Simulation summary

LaCo₂P (lanthanum cobalt phosphide) (space group No. 65) | MACE-MPA-0 (machine-learned potential) | formation energy per atom: -0.63 eV/atom
SrCaNi₈Sn₄ intermetallic (space group No. 97), +1.6% biaxial strain in the (110) plane | MS-B86bl | density of states within about 0.4 eV of the Fermi energy: 0.727 states/eV per atom
RhAl3 (space group P63/mmc) | HLE17 | reflectance at 589 nm: 47.49 % | index of refraction at 589 nm: 3.688 | optical extinction coefficient at a wavelength of 589 nm: 2.473 | index of refraction at 193 nm: 1.351 | optical extinction coefficient at a wavelength of 193 nm: 2.728
Ca3FeRuO8 (space group R3m) | TM | maximum spin magnetic moment on a single atom: 0.952 μ_B
MgLa₂CrO₆ (magnesium lanthanum chromium oxide) (space group No. 148) | LDA | atomic volume: 11.2 Å^3/atom
Ta₅Nb₃Mn₄In₄ intermetallic (space group No. 107) | vdW-DF2 | density of states within about 0.4 eV of the Fermi energy: 0.808 states/eV per atom
C₁₀H₁₆N₂O₈Pd (space group No. 1), at 1.5 GPa | rVV10 | atomic volume: 8.1 Å^3/atom [experiment: C10H16N2O8Pd (P1) at ambient pressure: volume 8.65 Å³/atom (200 K, diffraction)]
Hf₃TiP₄ (hafnium titanium phosphide) (space group No. 164) | HSE06 (remark: doubtful: it includes the strain energy of another functional's geometry) | formation energy per atom: -1.40 eV/atom
germyl chloride (space group No. 36), -1% biaxial strain in the (001) plane | HSE06+D3 | calculated direct band gap: 6.263 eV | E(ε) − E(0): 0.026 meV/atom | ⟨σ∥⟩ (tension positive): -0.121 GPa
V₃Re₂Al intermetallic (space group No. 123) | PET-OMat-S (machine-learned potential) | frequency of the lowest Γ-point optical mode (negative values denote imaginary frequencies): 101.3 1/cm
Ba2SrZr2SnO9 (space group P-3m1) | r²SCAN (remark: doubtful) | harmonic mean of the directional hole effective masses: 1.230 mₑ
Ti₂CrRu intermetallic (space group No. 225) | SevenNet-l3i5 (machine-learned potential) | shear modulus (VRH average): 42.69 GPa | VRH Young's modulus: 119.1 GPa | C11: 277.2 GPa | C12: 146.7 GPa | C44: 31.91 GPa | Poisson's ratio from the Hill-averaged bulk and shear moduli: 0.396